First-principles data

r2SCAN with the coupling to phonons predicts that K2AcNb2O7 (I4/mmm) has a Sommerfeld coefficient γ in r2SCAN of 3.52 mJ/(mol K²).

r2SCAN predicts that cubic scandium trifluoride has a calculated band gap of 6.98 eV.

r2SCAN, from the optical spectrum gives ThAu2Si2 (I4/mmm) a plasma energy of the free electrons of 4.26 eV.

r2SCAN+rVV10 predicts that orthorhombic ThScS$_{3}$ (Cmcm) has a formation energy of -2.27 eV/atom.

PBEsol predicts that tetragonal Pd$_{3}$Si (I4/mcm) (wavelength: 633, thickness: 10) has a mean absorption of a small sphere in water from 700 to 1350 nm of 3.6 μm² per μm³ and a mean ε2 of the transitions between bands from 800 to 2500 nm of 43.7.

HSE06+D3 gives rhombohedral lanthanum sulfide iodide (LaSI) (R-3m) a formation energy of -2.19 eV/atom.

r2SCAN gives Li5Ba (P6/mmm) a volume of 29.9 Å³/atom.

r2SCAN+rVV10 gives orthorhombic HgCs$_{2}$Se$_{2}$ (Pbam) a formation energy of -1.05 eV/atom.

an independent-particle absorption spectrum (r2SCAN+rVV10, shifted to HSE06's gap) predicts that NaNbTe2 (P63/mmc) (gap: HSE06, wavelength: 1064, thickness: 500) (remark: on HSE06's gap) has an absorption coefficient at 1064 nm of 0.00 per μm, a limiting solar efficiency of a film 500 nm thick of 21.8 %, a refractive index at 1064 nm of 4.76 and a birefringence at 1064 nm of 2.177.

r2SCAN predicts that tetragonal CuSrGe$_{3}$ (I4mm) has a density of 6.15 g/cm³, an energy above competing phases of 42 meV/atom, a cohesive energy of 3.80 eV/atom and a states at Fermi level of 0.20 per eV per atom.

HSE06 predicts that trigonal Cd$_{4}$MgCaSb$_{4}$ (P-3m1) has a calculated band gap of 0.00 eV.

r2SCAN+rVV10 gives monoclinic lithium superoxide (LiO$_{2}$) (C2/m) a volume of 10.8 Å³/atom. Experimentally, LiO2 (Fm-3m) has a volume of 8.59 Å³/atom (diffraction).

HSE06 predicts that tetragonal Al$_{2}$TeS$_{4}$ (P4$_{2}$/mnm) has a calculated band gap of 3.06 eV.

PBEsol predicts that cubic Mg$_{3}$Ge (Fm-3m) has a formation energy of -0.01 eV/atom.

PBE predicts that cubic GaYb (Pm-3m) has a density of 8.66 g/cm³, an energy above competing phases of -44 meV/atom, a cohesive energy of 2.68 eV/atom and a states at Fermi level of 0.88 per eV per atom.

r2SCAN gives rocksalt lutetium monosulfide (Fm-3m) a density of 8.92 g/cm³, an energy above competing phases of -16 meV/atom, a cohesive energy of 5.71 eV/atom and a states at Fermi level of 0.41 per eV per atom.

HSE06 gives SrBeAsH (P3m1) a net magnetic moment of 0.00 μB/atom.

r2SCAN+rVV10 gives V2O5 (Cc) a net magnetic moment of 0.00 μB/atom.

r2SCAN+rVV10 predicts that LiInTe2 (R-3m) has a density of 5.82 g/cm³, an energy above competing phases of 86 meV/atom and a cohesive energy of 2.98 eV/atom. As measured, LiInTe2 (tetragonal, I-42d) has a density of 4.87 g/cm³.

r2SCAN predicts that Li2MgH4 (I4/mmm) has a calculated least direct gap of 4.41 eV.

r2SCAN+rVV10 predicts that trigonal InMg$_{3}$LiTe$_{4}$ (P3m1) has a formation energy of -0.87 eV/atom.

r2SCAN predicts that CsB2C4 (Amm2) has a volume of 15.5 Å³/atom.

r2SCAN predicts that orthorhombic ZnMnCa$_{2}$Sb$_{2}$F$_{2}$ (Pccm) has a volume of 19.9 Å³/atom.

r2SCAN predicts that cubic SnCdPt (F-43m) has a density of 10.88 g/cm³, an energy above competing phases of 8 meV/atom, a cohesive energy of 3.78 eV/atom and a states at Fermi level of 0.39 per eV per atom.